Calculated properties

r²SCAN run on ordered Ba0.5Sr0.5ZrO3 in Fm-3m, cubic finished: crystal density = 5.726 g/cm^3, mean nearest-neighbor separation = 2.263 Å, unit-cell parameter a = 8.358 Å, ⟨dNN⟩ (Zr site, 6-fold coordination) = 2.090 Å
PBEsol run on Al2S3 in Cc finished: crystal density = 2.346 g/cm^3, mean nearest-neighbor separation = 2.226 Å, unit-cell parameter a = 11.16 Å, lattice parameter b = 6.406 Å, lattice constant c = 6.978 Å, interaxial angle β in the conventional cell = 121.6 degrees [expt.: Al2S3 (wurtzite): density = 2550 kg/m³]
PBEsol run on Ta3HfC2 (tantalum hafnium carbide) in P63/mmc, hexagonal finished: crystal density = 14.66 g/cm^3, mean nearest-neighbor separation = 2.330 Å, unit-cell parameter a = 3.112 Å, lattice constant c = 20.13 Å, ⟨dNN⟩ (Hf site, 12-fold coordination) = 3.099 Å
PBE run on AgCu2In in P4/mmm finished: crystal density = 9.122 g/cm^3, mean nearest-neighbor separation = 2.764 Å, unit-cell parameter a = 4.227 Å, lattice constant c = 3.563 Å, ⟨dNN⟩ (In site, 12-fold coordination) = 2.839 Å
PBEsol run on lanthanum zirconate (La2Zr2O7) in Fd-3m, cubic, -2.4% [001] uniaxial strain finished: crystal density = 6.201 g/cm^3, mean nearest-neighbor separation = 2.153 Å, minimum distance from O to its nearest neighbors = 2.088 Å, maximum distance from O to its first-shell neighbors = 2.318 Å, average lateral strain = 0.716 % [expt.: unstrained La2Zr2O7 (Fd-3m): density = 6.05 g/cm³]
r²SCAN run on V2MoRu3Si3 in Amm2 finished: crystal density = 7.909 g/cm^3, mean nearest-neighbor separation = 2.439 Å, unit-cell parameter a = 3.644 Å, lattice parameter b = 10.72 Å, lattice constant c = 6.294 Å, ⟨dNN⟩ (V site, 11-fold coordination) = 2.745 Å
PBE run on Ga2B2N3Sb in Amm2, orthorhombic finished: crystal density = 2.949 g/cm^3, mean nearest-neighbor separation = 1.669 Å, unit-cell parameter a = 2.820 Å, lattice parameter b = 7.560 Å, lattice constant c = 17.16 Å, ⟨dNN⟩ (Ga site, 2-fold coordination) = 1.883 Å
PBE run on Hg2AsI in P3m1, trigonal finished: crystal density = 6.846 g/cm^3, mean nearest-neighbor separation = 2.730 Å, unit-cell parameter a = 4.598 Å, lattice constant c = 7.989 Å, ⟨dNN⟩ (I site, 4-fold coordination) = 3.248 Å
r²SCAN run on ordered Sn0.5Ge0.5S2 in Cmmm, orthorhombic finished: crystal density = 4.081 g/cm^3, mean nearest-neighbor separation = 2.433 Å, unit-cell parameter a = 8.461 Å, lattice parameter b = 8.481 Å, lattice constant c = 3.624 Å, ⟨dNN⟩ (S site, 3-fold coordination) = 2.493 Å
PBEsol run on L12 NbIr3 finished: crystal density = 19.01 g/cm^3, mean nearest-neighbor separation = 2.745 Å, unit-cell parameter a = 3.881 Å, ⟨dNN⟩ (Nb site, 12-fold coordination) = 2.745 Å [expt.: density = 18.8 g/cm³ (L12), a = 3.893 Å (diffraction)]
PBEsol run on HfZr2S6 (hafnium zirconium sulfide) in Immm, orthorhombic finished: crystal density = 5.205 g/cm^3, mean nearest-neighbor separation = 2.661 Å, unit-cell parameter a = 4.378 Å, lattice parameter b = 6.174 Å, lattice constant c = 13.06 Å, ⟨dNN⟩ (S site, 4-fold coordination) = 2.674 Å
r²SCAN+D3(BJ) run on ordered Ge0.5Si0.5PCl in Pmm2, orthorhombic finished: crystal density = 2.740 g/cm^3, mean nearest-neighbor separation = 2.250 Å, unit-cell parameter a = 3.525 Å, lattice parameter b = 3.567 Å, lattice constant c = 11.26 Å, ⟨dNN⟩ (P site, 2-fold coordination) = 2.182 Å
rev-vdW-DF2 run on InGe2BiSe5 in P3m1, trigonal finished: crystal density = 6.250 g/cm^3, mean nearest-neighbor separation = 2.738 Å, unit-cell parameter a = 4.000 Å, lattice constant c = 16.56 Å, ⟨dNN⟩ (In site, 6-fold coordination) = 2.818 Å
PBEsol run on CrCoSeTe in P3m1, trigonal finished: crystal density = 7.442 g/cm^3, mean nearest-neighbor separation = 2.569 Å, unit-cell parameter a = 3.902 Å, lattice constant c = 5.373 Å, ⟨dNN⟩ (Co site, 8-fold coordination) = 2.607 Å
PBEsol run on AlBiFe2O6 (aluminum bismuth iron oxide) in R3, rhombohedral finished: crystal density = 7.000 g/cm^3, mean nearest-neighbor separation = 1.945 Å, unit-cell parameter a = 5.106 Å, lattice constant c = 13.98 Å, ⟨dNN⟩ (Al site, 6-fold coordination) = 1.934 Å
PBE run on titanium orthosilicate (TiSiO4) in F-43m, cubic finished: crystal density = 1.850 g/cm^3, mean nearest-neighbor separation = 1.662 Å, unit-cell parameter a = 7.951 Å, ⟨dNN⟩ (Ti site, 4-fold coordination) = 1.810 Å
PBEsol run on PbGe9 (lead germanide) in C2, monoclinic finished: crystal density = 7.257 g/cm^3, mean nearest-neighbor separation = 2.660 Å, unit-cell parameter a = 9.389 Å, lattice parameter b = 7.402 Å, lattice constant c = 5.675 Å, interaxial angle β in the conventional cell = 92.81 degrees
PBE run on cubic SrSnO3 in Pm-3m, -1% uniaxial strain along [001] finished: crystal density = 6.109 g/cm^3, mean nearest-neighbor separation = 2.218 Å, minimum distance from Sn to its nearest neighbors = 2.035 Å, maximum distance from Sn to its first-shell neighbors = 2.060 Å, average lateral strain = 0.219 % [expt.: unstrained SrSnO3 (orthorhombic, Pnma): density = 6.56 g/cm³ (powder, X-ray density)]
PBEsol run on C5Si7 in Cm, monoclinic finished: crystal density = 2.859 g/cm^3, mean nearest-neighbor separation = 1.776 Å, unit-cell parameter a = 16.86 Å, lattice parameter b = 2.939 Å, lattice constant c = 6.478 Å, interaxial angle β in the conventional cell = 111.7 degrees
PBE run on Ba2CuS3 (barium copper sulfide) in P-6, hexagonal finished: crystal density = 3.380 g/cm^3, mean nearest-neighbor separation = 2.506 Å, unit-cell parameter a = 7.253 Å, lattice constant c = 4.684 Å, S-site bond distance averaged over the first neighbor shell = 2.215 Å
LDA run on ordered SrZr0.5Ti0.5O3 in P4mm, tetragonal finished: crystal density = 5.350 g/cm^3, mean nearest-neighbor separation = 2.084 Å, unit-cell parameter a = 3.967 Å, lattice constant c = 8.095 Å
PBEsol run on antifluorite magnesium plumbide, +3% [001] uniaxial strain finished: crystal density = 5.262 g/cm^3, mean nearest-neighbor separation = 2.972 Å, minimum distance from Mg to its nearest neighbors = 2.972 Å, maximum distance from Mg to its first-shell neighbors = 2.972 Å, average lateral strain = -0.787 % [expt.: unstrained Mg2Pb (antifluorite, Fm-3m): density = 5.1 g/cm³]
r²SCAN run on beta-HGaO2 in Pmn21, orthorhombic finished: crystal density = 5.405 g/cm^3, mean nearest-neighbor separation = 1.380 Å, unit-cell parameter a = 2.966 Å, lattice parameter b = 4.338 Å, lattice constant c = 4.906 Å, ⟨dNN⟩ (Ga site, 6-fold coordination) = 2.005 Å [expt.: HGaO2 (orthorhombic, Pnma): density = 5.23 g/cm³ (298 K)]
r²SCAN run on InI in F-43m finished: crystal density = 3.334 g/cm^3, mean nearest-neighbor separation = 3.394 Å, unit-cell parameter a = 7.838 Å, d_min(In–any atom) = 3.394 Å [expt.: InI (Cmcm): density = 5.32 g/cm³]
PBEsol run on FeCo2PtB4 in Pm finished: crystal density = 10.29 g/cm^3, mean nearest-neighbor separation = 1.969 Å, unit-cell parameter a = 3.966 Å, lattice parameter b = 3.130 Å, lattice constant c = 5.361 Å, interaxial angle β in the conventional cell = 92.24 degrees
PBEsol run on ordered InGa0.5Al0.5S3 in R3, rhombohedral finished: crystal density = 4.383 g/cm^3, mean nearest-neighbor separation = 2.431 Å, unit-cell parameter a = 6.306 Å, lattice constant c = 17.12 Å, ⟨dNN⟩ (S site, 4-fold coordination) = 2.533 Å
PBE run on MgAl in R-3m finished: crystal density = 2.187 g/cm^3, mean nearest-neighbor separation = 3.009 Å, unit-cell parameter a = 3.030 Å, ⟨dNN⟩ (Mg site, 12-fold coordination) = 3.020 Å
r²SCAN run on Ga2NP in R3m, rhombohedral finished: crystal density = 4.890 g/cm^3, mean nearest-neighbor separation = 2.069 Å, unit-cell parameter a = 3.524 Å, lattice constant c = 17.47 Å, Ga-site bond distance averaged over the first neighbor shell = 2.072 Å
PBE run on Hg6SSe4Te in P3m1 finished: crystal density = 7.486 g/cm^3, mean nearest-neighbor separation = 2.696 Å, unit-cell parameter a = 4.439 Å, lattice constant c = 21.83 Å, ⟨dNN⟩ (Hg site, 4-fold coordination) = 2.724 Å
PBEsol run on CuCoAl2 intermetallic in Fm-3m, cubic finished: crystal density = 6.052 g/cm^3, mean nearest-neighbor separation = 2.505 Å, unit-cell parameter a = 5.786 Å, ⟨dNN⟩ (Cu site, 8-fold coordination) = 2.505 Å
r²SCAN run on silver niobium oxide (AgNbO3) in R3c, rhombohedral finished: crystal density = 6.733 g/cm^3, mean nearest-neighbor separation = 2.000 Å, unit-cell parameter a = 5.536 Å, lattice constant c = 13.87 Å, d_min(Ag–any atom) = 2.420 Å [expt.: AgNbO3 (perovskite type): density = 6.782 g/cm³ (X-ray cell volume)]
PBEsol run on GeTiCSn in P3m1, trigonal finished: crystal density = 5.740 g/cm^3, mean nearest-neighbor separation = 2.180 Å, unit-cell parameter a = 3.376 Å, lattice constant c = 7.364 Å, Ti-site bond distance averaged over the first neighbor shell = 1.958 Å